* Bi2Ca in Cmcm: HSE06+D3 formation enthalpy -0.7 eV per atom
* tetragonal potassium azide in I4/mcm: PBE0 electronic contribution to the dielectric constant 2.39; vs expt.: electronic permittivity = 2.3
* rutile manganese(II) fluoride in P4_2/mnm: DFT (r2SCAN) longitudinal sound speed 5.82 km s⁻¹, transverse elastic wave velocity 2.67 km s⁻¹, Debye characteristic temperature 368 K; vs expt.: longitudinal speed of sound = 5.738 km/s (rutile, 298 K, isotropic Hill average from single-crystal elastic constants, resonance), transverse speed of sound = 2.76 km/s (rutile, polycrystal), Debye temperature = 367 K (rutile type, derived from elastic constants)
* europium manganite in Pnma: PBE0 isotropic shear modulus 77.3 GPa, E (polycrystalline average) 199 GPa, isotropic Poisson's ratio 0.287, elastic stiffness c11 185 GPa, elastic stiffness c12 134 GPa, elastic stiffness c13 91.2 GPa
* orthorhombic lanthanum indate in Pnma: DFT (r2SCAN) lattice constant a 5.956 Å, lattice parameter b 8.255 Å, length of lattice vector c 5.742 Å; vs expt.: a = 5.941, b = 8.219, c = 5.725 Å (orthorhombic perovskite, single crystal, Pnma setting, on the paper's own axes)
* phosphorus pentaselenide in P2_1/c: HSEsol formation enthalpy 0.0 eV per atom
* Ba2SmInSe5 in Cmc21, on the r2SCAN+rVV10 structure: HISS (remark: 4f levels left out) computed bandgap 2.3 eV
* ZrGeO4 in I41/a: BLYP formation enthalpy -2.6 eV per atom
* chalcopyrite CuGaSe2 in I-42d: optB88-vdW incompressibility 61 GPa; vs expt.: bulk modulus = 71 GPa (chalcopyrite)
* KAg2PS4 in I-42m, on the r2SCAN structure: G₀W₀@r2SCAN computed smallest direct band-gap energy E_g,dir 3.23 eV
* CsCl-type CdTm in Pm-3m: RPBE incompressibility 55 GPa
* hexagonal titanium diboride: DFT (r2SCAN) cohesive energy 6.80 eV per atom; vs expt.: cohesive energy = 1860 kJ/mol